When the (011) Mg23GeN16 surface [P1, #1] is calculated with DFT-r2SCAN, the specific surface energy is 1.30 J m-2. When In5Zn2Ag4Tl4Li5S20 [I-4, #82] is calculated with r²SCAN+rVV10, the enthalpy of formation is -0.72 eV/atom. When Laves phase Bi2Cs [Fd-3m, #227] is calculated with r²SCAN+rVV10, the average surface energy of the equilibrium crystal shape is 0.31 J m-2, the percentage area of the main crystallographic form in the equilibrium habit is 66 %, the flatness of the Wulff construction is 1, the elongation of the equilibrium morphology is 1, the sphericity of the Wulff shape is 0.97 and the formation energy of a 5 nm nanoparticle is -0.313 eV/atom. We ran DFT-HSE06 on NaBC [Cmce, #64] and found that its computed Eg (direct) is 1.75 eV. When ScPt5Ge [P4/mmm] is calculated with DFT-r2SCAN, the rigidity modulus is 86 GPa and the elastic modulus is 227 GPa. We ran DFT-r2SCAN on Li2Cu8Mg2As4S13 [I222] and found that its bulk modulus is 54 GPa. We ran DFT-r2SCAN on Ba6Ti4Nb4O19 (barium titanium niobium oxide) [Cm, #8] and found that its volume per atom is 13.8 A^3/atom. When MoAlSi [Fdd2] is calculated with BEEF-vdW, the volume per atom is 14.4 A^3/atom. We ran DFT-HSE06 on GaBe2PN4 [I-42m, #121] and found that its computed bandgap is 4.73 eV. When Mg2BaSi2O7 [C2/c, #15] is calculated with DFT-r2SCAN, the volume per atom is 13.2 A^3/atom. In experiments on it, the volume is 13.19 Å³/atom (diffraction). When ThFe2B2 (thorium iron boride) [Fddd, #70] is calculated with DFT-r2SCAN, the crystal density is 9.57 g cm⁻³, the formation energy with respect to competing phases is 72 meV per atom, the atomization energy per atom is 5.77 eV/atom and the density of states at the Fermi energy is 0.37 per eV per atom. When Ba3TiNb32O56 [Pm] is calculated with DFT-r2SCAN, the volume per atom is 12.6 A^3/atom. When a (210)-oriented surface of Ti2MoHg intermetallic [Fm-3m, #225] is calculated with r²SCAN+rVV10, the vacuum work function is 4.10 eV. When FeNaAs2O7 [P-1, #2] is calculated with r²SCAN+U, the crystal density is 3.87 g cm⁻³ and the formation energy with respect to competing phases is 19 meV per atom. We ran r²SCAN+rVV10 on Hf12CsSb6P6Te3 [P31m, #157] and found that its volume per atom is 25.3 A^3/atom. When RaNiC2 [P4122] is calculated with r²SCAN+rVV10, the net spin moment is 0.00 μB per atom. We ran r²SCAN+rVV10 on LuIn3Se6 [R3] (no spin) and found that its enthalpy of formation is -0.98 eV/atom. When a (51-1)-oriented surface of MnPd8Cu2 intermetallic [C2/m, #12] is calculated with DFT-r2SCAN (remark: on (51−1), with the saddle 0.64 eV below the gas), the r2SCAN activation energy for H2S dissociation from the gas phase is 0.00 eV. When YAg5Te4 (yttrium silver telluride) [P-1, #2] is calculated with r²SCAN+rVV10, the computed Eg (direct) is 0.86 eV. We ran DFT-r2SCAN on RbBa2Sr2Ca2H5S4 [C2/m] and found that its volume per atom is 23.5 A^3/atom. We ran DFT-r2SCAN on Ca2Bi2O7 (calcium bismuth oxide) [Fd-3m, #227] and found that its enthalpy of formation is -1.84 eV/atom. We ran DFT-r2SCAN on the (213) Al2CuPN4 surface [I-42m, #121] (remark: may be polar) and found that its specific surface energy is 2.52 J m-2. We ran r²SCAN+rVV10 on HgZn4BeTe6 (mercury zinc beryllium telluride) [P-42_1m, #113] and found that its computed bandgap is 1.60 eV. We ran r²SCAN+rVV10 on the (210) surface of CsNO3 [Pnma] and found that its specific surface energy is 0.23 J m-2.